Computed values

## In₃AsSe₃(10-1) surface (#8)
r²SCAN+rVV10 results
surface energy per unit area: 0.6 J/m²

## CrVO4-type InVO₄
HSE06+D3 results
average volume per atom: 13 Å³ per atom
observed: volume = 13.53 Å³/atom (diffraction)

## spinel CuCrTiS₄ (#74)
r2SCAN meta-GGA results
bulk modulus B: 97 GPa

## Ag₅Au₃(110) surface (#65)
r2SCAN meta-GGA results
work function Φ: 4.5 eV

## Hf3ZrN (Cm), (111) surface
r2SCAN meta-GGA results
surface energy per unit area: 2.1 J/m²

## Hf₄N₃ (#12)
r2SCAN meta-GGA results
formation energy: -1.7 eV/atom

## ZnMnTe₂ (#115)
r²SCAN+rVV10 results
highest magnetic moment on any atom: 4.31 μ_B
μ_0M: 0.00 T
energy gain of the FM state over the most stable alternative spin configuration: -79 meV per magnetic atom

## Sr₅In₂Bi₆(100) surface (#55)
r²SCAN+rVV10 results
surface energy per unit area: 0.6 J/m²

## ZnIn2Se4 (I-4)
r²SCAN+rVV10 results
computed bandgap energy: 1.4 eV
observed: band gap = 1.74 eV (thiogallate, 300 K, indirect, optical)

## SrGe₂O₅ (#55)
HSE06 hybrid DFT results
magnetization M: 0.0 Bohr magnetons per atom

## La₃GaO₆ (#36)
HSE06 hybrid DFT results
computed E_g (direct): 5.65 eV
computed E_gap with SO coupling: 5.50 eV
density ρ: 6.15 g/cm^3
energy above the convex hull of competing phases: 2 meV atom⁻¹

## AgMg₂GaTe₄ (#121), temperature: 300, mass of: Mg, mass: 88.8
Boltzmann equation in r²SCAN, with Mg's mass set to 88.8 results
share of κ_lat due to interband phonon tunnelling at 300 K (r2SCAN, Boltzmann equation, mass substitution on one element): 3.05 %
4-phonon to total scattering rate ratio τ_4ph⁻¹/τ_tot⁻¹ for heat-carrying modes with one element's mass rescaled (phonon BTE, r2SCAN, 300 K): 20.7 %
mean free path above which phonons carry half of the heat at 300 K (Boltzmann transport equation, r²SCAN, altered mass for one element): 92.4 nm
r2SCAN phonon thermal conductivity in the a direction at 300 K from Boltzmann transport theory with one element's mass artificially altered: 2.69 W m⁻¹ K⁻¹
κ_L along b at 300 K (r2SCAN, phonon BTE, modified mass for one element): 2.69 W m⁻¹ K⁻¹
κ_ph ∥ c (300 K, phonon BTE, DFT-r2SCAN, modified mass for one element): 2.78 W m⁻¹ K⁻¹